MgSiAsP (Cc); r2SCAN; volume per atom 22.1 Å³/atom
Sr3Ni3Ga4 (C2/m); r2SCAN; volume per atom 22.3 Å³/atom
Na2HgGeSe4 (I-4); r2SCAN; volume per atom 28.9 Å³/atom
GdCoGa2 (Cmcm); r2SCAN; volume per atom 17.4 Å³/atom
ordered Mg0.2Hg0.8Te (I-4m2); r2SCAN+rVV10; volume per atom 34.5 Å³/atom
Ca4Mg3H14 (P-62m); r2SCAN; volume per atom 10.9 Å³/atom
MnFe6Co5 (Cmmm); r2SCAN; volume per atom 11.6 Å³/atom
GeMoO4 (C2/m); r2SCAN0; volume per atom 10.0 Å³/atom
ZnMn11O16 (C222); r2SCAN+U; volume per atom 11.2 Å³/atom
zirconium germanate (ZrGeO4) (I4_1/a); r2SCANh; volume per atom 10.4 Å³/atom [experiment: volume = 10.41 Å³/atom (diffraction)]
Ba2Ca2Sb2O (I4/mmm); r2SCAN+rVV10; volume per atom 30.0 Å³/atom
LiGeBO4 (I-4); r2SCAN; volume per atom 10.0 Å³/atom [experiment: volume = 9.99 Å³/atom (diffraction)]
Sc3Cu4Ge4 (Immm); r2SCAN; volume per atom 15.7 Å³/atom
VCrGeC (P-3m1); PBEsol; volume per atom 11.2 Å³/atom
Hg3Se2Cl2 (I213); r2SCAN+rVV10; volume per atom 26.5 Å³/atom [experiment: volume = 26.56 Å³/atom (diffraction)]
AgGaO2 (Pna21); r2SCAN+rVV10; volume per atom 13.4 Å³/atom [experiment: volume = 13.59 Å³/atom (293 K, diffraction)]